NaBiF2Cl2 (P4mm) by GGA-PBE → cell volume per atom 18 Å^3/atom
WMoTe4 (P-6m2) by MACE-MPA-0+D3(BJ) (machine-learned potential) → lowest zone-center optical phonon frequency (negative if imaginary) 19.84 cm⁻¹
HfNbAl6 (C2/m) by GGA-PBEsol → crystal density 5.524 g cm⁻³, ⟨dNN⟩ 2.720 Å, cell length a 9.534 Å, unit-cell edge length b 3.862 Å, cell length c 7.741 Å, angle between the a and c axes of the conventional cell 114.0 °
ZrW2 (Fd-3m), -3.6% biaxial strain in the (001) plane by LDA → density of electronic states g(E) within roughly 0.2 eV on either side of the Fermi level 0.483 states/eV per atom
zinc-blende SZn (F4̄3m) by Stillinger-Weber (force field) → Hill-averaged shear modulus GH 21.80 GPa, E_Hill 59.89 GPa, C11 104.4 GPa, C12 66.03 GPa, C44 23.76 GPa, VRH Poisson's ratio 0.373 [experiment: shear modulus = 31.2 GPa (β), Young's modulus = 74.5 GPa (Cleartran grade), C11 = 104.6 GPa (zincblende, 300 K), C12 = 65.34 GPa (β, single crystal), C44 = 44.8 GPa (zincblende), Poisson's ratio = 0.31 (sphalerite)]
Ni3Zn (Pm-3m) by MACE-MPA-0 (machine-learned potential) → compression modulus 162 GPa
trirutile-type F₆Li₂Ti, uniaxial strain ∥ [100]: -1% by SevenNet-l3i5 (machine-learned potential) → cell volume per atom 11 Å^3/atom [experiment: unstrained F6Li2Ti (P42/mnm): volume = 10.64 Å³/atom (diffraction)]
1T-LiS₂V by r²SCAN (remark: not the ground state) → net spin moment 0.5 Bohr magnetons per atom
VPt2Se6 (P-3m1) by PBE+D3(BJ) → crystal density 8.426 g cm⁻³, ⟨dNN⟩ 2.518 Å, cell length a 3.680 Å, cell length c 15.37 Å, average of the 6 shortest interatomic distances from the V site 2.546 Å
CdHgS₄Zn₂ (P3m1) by optB88-vdW+U → computed minimum vertical band gap 0.675 eV
GeSn2N4 (Pm), at 4 GPa by GGA-PBEsol → CBM effective mass 0.15 mₑ
AlAs₂In₂Sb (I4̄m2), biaxially strained by -3% in the (001) plane by GGA-PBE → elastic strain energy 12.76 meV atom⁻¹, mean in-plane stress σ∥ (positive = tensile) -2.387 GPa
GaInS₂ (R3m) by HSE06@PBE → computed minimum vertical band gap 1.626 eV
Ba₂HfO₆Zr (Fm3̄m), biaxially strained by -0.5% in the (001) plane by GGA-PBEsol → computed band gap 3.3 eV
AlCuIr (Pmmm) by GGA-PBEsol → aggregate shear-wave velocity VS 2.516 km/s, θD^el 332.9 K
AlLuO₃ (P2₁/m) by r²SCAN → cell volume per atom 11 Å^3/atom